Computed values

1. ScCo$_{3}$B$_{2}$ (scandium cobalt boride) (space group P6/mmm, #191): WC DOS within ~0.2 eV of E$_{F}$ 0.509 states/eV per atom
2. Pd3In (space group Pm-3m), +1.6% uniaxial strain along [111], other dimensions held: HSE03 DOS within ~0.2 eV of E$_{F}$ 0.513 states/eV per atom, Fermi-surface average of v$_{F}$ 5.374 10⁵ m/s
3. Zr2WCo3AlGe2 (space group Pm): HSE06 DOS within ~0.2 eV of E$_{F}$ 0.308 states/eV per atom, spin polarization near the Fermi level 6.57 %, largest atomic spin magnetic moment 1.798 μ_B
4. TiC (space group P-6m2), on the lattice of MoC: HSE06 DOS within ~0.2 eV of E$_{F}$ 0.116 states/eV per atom
5. Nb5Se4 (space group I4/m), +3% biaxial strain in the (110) plane: r²SCAN DOS within ~0.2 eV of E$_{F}$ 0.513 states/eV per atom, strain energy E$_{s}$ 21.48 meV per atom, average in-plane stress (tensile positive) 5.766 GPa
6. Sr$_{2}$WTiO$_{6}$ (strontium tungsten titanium oxide) (space group C2/m, #12), -2.4% axial strain in the [100] direction: GGA-PBEsol DOS within ~0.2 eV of E$_{F}$ 0.273 states/eV per atom, strain energy E$_{s}$ 5.267 meV per atom, uniaxial stress (tension positive) -5.821 GPa
7. Fe2In3 (space group P-3m1), +2% biaxial strain in the (0001) plane: WC DOS within ~0.2 eV of E$_{F}$ 0.429 states/eV per atom, spin polarization near the Fermi level -41.50 %, largest atomic spin magnetic moment 2.380 μ_B, strain energy E$_{s}$ 9.369 meV per atom, average in-plane stress (tensile positive) 3.949 GPa
8. intermetallic LaPdAl (space group P-6m2, #187): SCAN+rVV10 DOS within ~0.2 eV of E$_{F}$ 0.770 states/eV per atom, Fermi-surface average of v$_{F}$ 4.482 10⁵ m/s
9. La$_{2}$YO$_{2}$ (lanthanum yttrium oxide) (space group I4/mmm, #139): HSE06 DOS within ~0.2 eV of E$_{F}$ 0.756 states/eV per atom
10. intermetallic TiRh$_{7}$ (space group Fm-3m, #225), biaxial ε$_{∥}$ = -2%, (110) plane: r2SCAN+SOC (remark: doubtful: the k-mesh, or the interpolation on it, may be too coarse) DOS within ~0.2 eV of E$_{F}$ 0.822 states/eV per atom
11. Lu$_{3}$O (lutetium oxide) (space group P6$_{3}$22, #182): PBEsol+U DOS within ~0.2 eV of E$_{F}$ 1.052 states/eV per atom
12. 1T-TaS$_{2}$: LAK DOS within ~0.2 eV of E$_{F}$ 0.487 states/eV per atom, Fermi-surface average of v$_{F}$ 5.489 10⁵ m/s
13. RbAg$_{3}$Cl$_{6}$ (rubidium silver chloride) (space group Cmmm, #65): OFR2 DOS within ~0.2 eV of E$_{F}$ 0.387 states/eV per atom
14. intermetallic Ca$_{3}$Ag$_{2}$Ga (space group P4/mmm, #123): LDA DOS within ~0.2 eV of E$_{F}$ 0.619 states/eV per atom
15. Co (space group Fm-3m, #225): LDA DOS within ~0.2 eV of E$_{F}$ 1.203 states/eV per atom, Fermi-surface average of v$_{F}$ 3.586 10⁵ m/s, spin polarization near the Fermi level -61.16 %, VRH shear modulus G 125.7 GPa, Young's modulus E in the Hill approximation 324.9 GPa, C$_{11}$ 357.2 GPa [experimental value: Young's modulus = 199.7 GPa (β (fcc), 298 K), C11 = 225 GPa (298 K); Co (P63/mmc): shear modulus = 75 GPa]
16. intermetallic CaMg$_{3}$La$_{2}$Ni$_{4}$ (space group C222, #21), same cell size and shape as CaMg$_{3}$La$_{2}$Pt$_{4}$: HSE06 DOS within ~0.2 eV of E$_{F}$ 0.518 states/eV per atom
17. AlB2-type NbB$_{2}$ (space group P6/mmm, #191), +3.6% biaxial strain in (10-10), no Poisson relaxation: WC DOS within ~0.2 eV of E$_{F}$ 0.398 states/eV per atom, Fermi-surface average of v$_{F}$ 7.335 10⁵ m/s
18. PbGeSi (space group P-3m1, #164), biaxial ε$_{∥}$ = -1.2%, (0001) plane: SCAN DOS within ~0.2 eV of E$_{F}$ 0.444 states/eV per atom
19. cubic Laves phase TiCr$_{2}$: HSE06 (remark: doubtful: the k-mesh, or the interpolation on it, may be too coarse) DOS within ~0.2 eV of E$_{F}$ 0.334 states/eV per atom
20. WC-type RuB, at a pressure of 6 GPa: rSCAN DOS within ~0.2 eV of E$_{F}$ 0.261 states/eV per atom, Fermi-surface average of v$_{F}$ 7.029 10⁵ m/s
21. Zr3Se2 (space group I4/mmm): HSE06+D3(BJ) DOS within ~0.2 eV of E$_{F}$ 0.286 states/eV per atom, VRH shear modulus G 69.09 GPa, Young's modulus E in the Hill approximation 170.2 GPa, C$_{11}$ 210.9 GPa, C$_{12}$ 126.1 GPa, C$_{13}$ 63.10 GPa
22. 1T-TiSe$_{2}$ (space group P-3m1, #164), at a pressure of 0.5 GPa: r2SCAN+D3(BJ)+SOC DOS within ~0.2 eV of E$_{F}$ 0.234 states/eV per atom
23. layered perovskite Sr$_{2}$RuO$_{4}$ (space group I4/mmm, #139), at a pressure of 5 GPa: r²SCAN DOS within ~0.2 eV of E$_{F}$ 0.463 states/eV per atom
24. intermetallic HfZr$_{7}$ (space group Immm, #71): OFR2 DOS within ~0.2 eV of E$_{F}$ 1.053 states/eV per atom